DFT results

With r²SCAN+rVV10, we obtain for C3H3BrO2 (Cmc21) a median optical transition energy of 8.824 eV.

Calculations on rutile VO2 (P42/mnm) (+2.25% shear strain between [110] and [001]) with r²SCAN yield a D(E) averaged from about 0.2 eV below to about 0.2 eV above EF of 0.460 states/eV per atom, a spin polarization ratio near the Fermi energy of 100 %, a max. atomic spin moment ms of 1.120 μB, an energy relative to the unstrained structure of 2.016 meV per atom and a shear stress of 2.921 GPa.

With MACE-MPA-0 (machine-learned potential), we obtain for Fe15Pt (Pm-3m) ([001] axis strained uniaxially by +0.5%) a volume per atom of 12 Å^3/atom.

Calculations on F6Mg2Sr (C2/m) with SevenNet-0 (machine-learned potential) yield a lowest optical-branch frequency at the BZ center (negative for an imaginary mode) of 96.14 cm^-1.

With RS-DDH, we obtain for C7H8N4S (P21) (at 1 GPa) a calculated electronic band gap of 4.6 eV.

Calculations on AsGa5Sb4 (I-4) with HSE yield a calculated lowest direct band-gap energy E_dir of 0.797 eV. When GaAs0.2Sb0.8 (alloy, F-43m) is measured, the band gap is 0.68 eV (polycrystal, 300 K, optical).

With DFT-LDA, we obtain for Ag2Cr3NbS8 (R-3m) (120° spin structure) a net spin moment of 0.0 μ_B/atom.

With SevenNet-0 (machine-learned potential), we obtain for LaO6Sn2Ta (R-3) a formation energy of -2.3 eV/atom.

With r²SCAN, we obtain for Ge2HfO8Zr (P-42m) a formation energy of -2.6 eV/atom.

Calculations on CsRbOsO4 (I-4) (I-4 order with 78% unlike pairs) with GGA-PBEsol yield a formation energy of -1.4 eV/atom.

With HSE, we obtain for hexagonal lithium peroxide (P63/mmc) ([1-100] axis strained uniaxially by +1.5%) a calculated lowest direct band-gap energy E_dir of 4.631 eV, a median optical transition energy of 12.79 eV, an energy relative to the unstrained structure of 0.690 meV per atom and an applied uniaxial stress (σ > 0 for tension) of 2.224 GPa. As measured, unstrained LiO (P63/mmc) has an optical gap of 3.0 eV (powder, 295 K, UV/Vis diffuse reflectance).

With GGA-PBEsol, we obtain for Sc2W2BC2 (P1) (-0.8% biaxial strain in the (001) plane) a D(E) averaged from about 0.4 eV below to about 0.4 eV above EF of 0.415 states/eV per atom, an energy relative to the unstrained structure of 2.117 meV per atom and a mean biaxial stress (tension positive) of -3.316 GPa.

Calculations on Ge4SSeTe2 (R3m) (R3m ordering, 30% unlike pairs) with PET-MAD-S 1.6 (machine-learned potential) yield a volume per atom of 25 Å^3/atom.

With HSE, we obtain for CdK2O4Ti (I-4) (strained +2.25% in shear between [001] and [110]) (remark: doubtful: it relaxed to a cell whose proportions differ from the given one's by over 8%) a calculated electronic band gap of 4.5 eV.

Calculations on Fe8Hf3Zr (R3m) with GGA-PBEsol yield a net spin moment of 1.0 μ_B/atom.

With HSE, we obtain for ThZrTiO6 (Cm) (remark: doubtful: two programs disagree under PBEsol) an electron effective mass of 2.70 mₑ.

With HSE, we obtain for CdLi2STe (P3m1) (+4.5% biaxial strain parallel to (0001)) a calculated electronic band gap of 2.4 eV.

With LDA (VWN), we obtain for Bi2CdS4 (R-3m) a calculated electronic band gap of 0.8 eV.

With GGA-PBEsol, we obtain for Mo5Ti3 (Im-3m) (remark: without LO-TO splitting) a highest Γ-point phonon frequency of 276 cm^-1.

Calculations on C4Ta7V (Pm) with r²SCAN yield a volume per atom of 13 Å^3/atom.

Calculations on Ag2Pd5Te (I4mm) ([001] axis strained uniaxially by +1.2%) with HSE yield a calculated electronic band gap of 0.0 eV.

With GGA-PBEsol, we obtain for Sr2CdF6 (Cmce) (remark: doubtful) a directionally averaged hole effective mass (harmonic mean) of 5.601 mₑ.

Calculations on calcium orthogermanate (Ama2) with rigid-ion Morse (force field) (remark: without LO-TO splitting) yield a highest Γ-point phonon frequency of 865 cm^-1.

With GGA-PBEsol, we obtain for Mg2PbZn2Te5 (I-4m2) a volume per atom of 33 Å^3/atom.

With GGA-PBEsol, we obtain for U2Ru3Al (P63/mmc) a formation energy of -0.3 eV/atom.

With PBEsol+DMFT, we obtain for MgCdCo2O4 (Cmmm) a calculated electronic band gap of 2.7 eV.

With HSE12s, we obtain for AlGd3O (P-4m2) a net spin moment of 0.0 μ_B/atom.

Calculations on V3In (P4/mmm) (on the lattice of Nb3In) with GGA-PBEsol yield a D(E) averaged from about 0.2 eV below to about 0.2 eV above EF of 1.294 states/eV per atom, an average vF of 1.705 10⁵ m/s, a Voigt–Reuss–Hill shear modulus of 32.72 GPa, a Hill-averaged Young's modulus of 76.74 GPa, a c11 of 77.24 GPa and a c12 of 8.86 GPa.

Calculations on FeNbGe2 (Pmmn) (spins up-up-down-down) with WC yield a max. atomic spin moment ms of 2.232 μB and a relative energy ΔE (FM start = 0) of 147.7 meV per Fe atom.

With GGA-PBEsol, we obtain for NaSbSe2 (C2/c) an avg. NN distance at the Se site (6 neighbors) of 2.955 Å.

Calculations on B2Ru3Y (P6/mmm) with MS-B86bl yield a formation energy of -0.5 eV/atom.

With GGA-PBEsol, we obtain for Cl6CoRh (R-3) (pressure: 3 GPa) (remark: doubtful: the gap is so narrow that the bands may be crossed or inverted) a calculated lowest direct band-gap energy E_dir of 0.111 eV.